DFT results

At the r2SCAN meta-GGA level, perovskite MgGeO3 [Pnma] shows a cell volume per atom of 9 Å³ per atom. Experimentally, MgGeO3 (C2/c) has a volume of 10.88 Å³/atom (293 K, diffraction).

At the r2SCAN-L level, tetragonal AuZrMg2 [I4/mmm, #139] shows a cell volume per atom of 20 Å³ per atom.

According to MACE-MPA-0 (machine-learned potential), trigonal Mo6NbTaTi [P312, #149] (under biaxial strain of -1.5% in the (0001) plane) has a cell volume per atom of 16 Å³ per atom.

At the PET-MAD-S 1.6 (machine-learned potential) level, orthorhombic Sr4SeTe3 [Cmmm, #65] shows a cell volume per atom of 36 Å³ per atom.

According to r2SCAN+rVV10, Fe2Pt5Zn [I4/mmm] (no spin) has a cell volume per atom of 14 Å³ per atom.

According to HSE06 hybrid DFT, chalcopyrite ZnGeAs2 (under an applied pressure of 0.5 GPa) has a cell volume per atom of 23 Å³ per atom. Measurements on ZnGeAs2 (I-42d) at ambient pressure find a volume of 22.40 Å³/atom (diffraction).

At the DFT (PBEsol) level, triclinic ZrTeSe [P1, #1] shows a cell volume per atom of 23 Å³ per atom.

According to DFT (PBEsol), Rh2Pd3 [R-3m] (at 4 GPa) has a cell volume per atom of 14 Å³ per atom.

At the PET-OMat-S+D3(BJ) (machine-learned potential) level, trigonal ZnHg2Cd3Te6 [P3m1, #156] (under biaxial strain of +1.6% in the (0001) plane) shows a cell volume per atom of 34 Å³ per atom.

According to PET-OMat-S (machine-learned potential), tetragonal Ni6TiGe [P4/mmm, #123] has a cell volume per atom of 12 Å³ per atom.

According to vdW-DF3-opt2, cubic NbSe2 [Pa-3, #205] has a cell volume per atom of 22 Å³ per atom. In experiments on NbSe2 (P-6m2), the volume is 21.56 Å³/atom (diffraction).

At the DFT (PBEsol) level, orthorhombic LiHTe [Pmc21, #26] (under biaxial strain of +1.5% in the (100) plane) shows a cell volume per atom of 23 Å³ per atom.

According to PET-OMat-S+D3(BJ) (machine-learned potential), monoclinic LaNa2SbTe3S [Pm, #6] has a cell volume per atom of 30 Å³ per atom.

At the HSE06 hybrid DFT level, tetragonal In2Zn5S8 [I-4m2, #119] (-1.6% uniaxial strain parallel to [110]) shows a cell volume per atom of 22 Å³ per atom.

At the PET-OMat-S (machine-learned potential) level, LiCd2InSe4 [I-42m] (-1.5% biaxial strain in the (001) plane) shows a cell volume per atom of 28 Å³ per atom.

At the r2SCAN meta-GGA level, hexagonal CaS [P63/mmc, #194] shows a cell volume per atom of 28 Å³ per atom. Experiment gives CaS (Fm-3m) a volume of 23.03 Å³/atom (diffraction).